DFT results

γ-Nb4N3 ((100) plane strained biaxially by +2%) was studied in PBEsol, where its volume equals 12.1 Å³ per atom.
Within PBE, LaAgTa2O7 (I-4m2) (+2% uniaxial strain along [110]) is found to have a lattice constant a of 3.947 Å, a lattice constant c of 21.54 Å, a density of 7.135 g/cm³, a mean distance to the nearest neighbour of 2.055 Å, a shortest distance from O to its first shell of neighbours of 1.811 Å and a longest distance from O to its first shell of neighbours of 2.238 Å.
InSn (Pm-3m) was studied in MACE-MPA-0 (machine-learned potential), where its volume equals 27.3 Å³ per atom.
Within PBE, In3BP2As2 (Cm) is found to have a volume of 23.5 Å³ per atom.
IrPtGe2 (Pmc21) was studied in PET-OMAD-S (machine-learned potential), where its formation energy equals -0.45 eV per atom.
Pt2S2SeTe (C2/m) (-0.5% uniaxial strain along [010]) was studied in rev-vdW-DF2, where its density of states within about 0.4 eV of the Fermi level equals 0.277 states/eV per atom, its energy relative to the unstrained cell equals 0.196 meV/atom and its uniaxial stress, positive in tension equals -0.573 GPa.
VSn2S5Se (P3m1) (-0.8% uniaxial strain parallel to [1-100]) was studied in rev-vdW-DF2, where its volume equals 21.6 Å³ per atom.
ZrW5N6 (C2/m) was studied in PBEsol, where its density of states within about 0.4 eV of the Fermi level equals 0.428 states/eV per atom.
HfGe3O8 (Cm) was studied in r2SCAN (remark: doubtful: it includes the strain energy of another functional's geometry), where its formation energy equals -2.19 eV per atom.
gallium sesquiselenide (R-3c) (pressure: 1 GPa) was studied in SevenNet-0 (machine-learned potential), where its volume equals 22.9 Å³ per atom. Measurements on Ga2Se3 (Cc) at ambient pressure find a volume of 24.56 Å³/atom (diffraction).
Within PBE, half-Heusler TaFeSb (F-43m) is found to have an elastic constant C44 of 75.06 GPa, a Poisson's ratio (Hill average) of 0.284, a longitudinal speed of sound in a polycrystal of 5.106 km/s, a transverse speed of sound in a polycrystal of 2.803 km/s and an elastic Debye temperature of 357.8 K.
Hf4Al2CN (P-3m1) ((0001) plane strained biaxially by -0.8%) was studied in PW91, where its density of states within about 0.2 eV of the Fermi level equals 0.357 states/eV per atom.